formula, symmetry, case, experimental value, method, remark, result
pyrochlore indium germanate, -, "gap: HSE06, wavelength: 589, thickness: 500", -, r²SCAN with independent particles and HSE06's gap, -, spread of the onset of absorption between polarisations 0.00 eV; absorption coefficient at 589 nm 0.00 per μm; limiting solar efficiency of a film 500 nm thick 0.0 %; electronic permittivity by independent particles 3.94; Abbe number 33.8
Fe8Al, "R-3, #148", -, -, r2SCAN, -, formation energy -0.09 eV per atom
samarium gallium garnet (Sm3Ga5O12), -, -, -, HSE06, 4f levels left out, calculated least direct gap 5.11 eV
ZnNiTe3O8, "C2, #5", -, -, HSE06, -, calculated band gap 4.34 eV
beta-Ga2O3, C2/m, Ir on Ga's site, -, "the study of a defect (r²SCAN, against HSE06's band edges)", -, "defect's formation energy in mid-gap, under the growth that favours it 0.60 eV"
IrVO5, Pnma, "neutral V vacancy, V-rich", -, r²SCAN+U, -, formation energy 9.93 eV
scheelite-type scandium vanadate, "I41/a, #88", -, "ScVO4 (I41/amd): optical gap 3.49 eV (77 K, lowest band of the luminescence excitation spectrum)", r²SCAN+rVV10, -, calculated band gap 2.77 eV
TeSO4, "Cc, #9", -, -, HSE06, -, calculated least direct gap 4.58 eV; calculated band gap with spin-orbit coupling 4.06 eV
Co3Ta4Se12, "P-1, #2", -, -, r²SCAN+rVV10, -, calculated least direct gap 0.22 eV
LiNi5Ge3, "P63/mcm, #193", -, -, r2SCAN, -, "spin polarisation of the current, negative for the minority spin 0.00 %; lowest plasma frequency of any direction 3.87 eV; highest plasma frequency of any direction 4.68 eV; resistivity times mean free path 11.5 10⁻¹⁶ Ω m²; resistivity times mean free path, along the best axis 11.1 10⁻¹⁶ Ω m²; resistivity times mean free path, along the worst axis 12.3 10⁻¹⁶ Ω m²"
Ba2OSe, "P4/nmm, #129", -, -, r²SCAN+rVV10, -, density 5.28 g/cm³; energy above competing phases 29 meV/atom; cohesive energy 5.08 eV/atom
1T-titanium disulfide, "P-3m1, #164", -, -, r²SCAN+rVV10, -, exfoliation energy 21.3 meV/Å²